Na7Al3O8 (P-1): theory against experiment

Volume: calculated: r2SCAN+rVV10 12.58 Å³/atom; r2SCAN 12.72 Å³/atom | experiment: 12.83 Å³/atom (diffraction)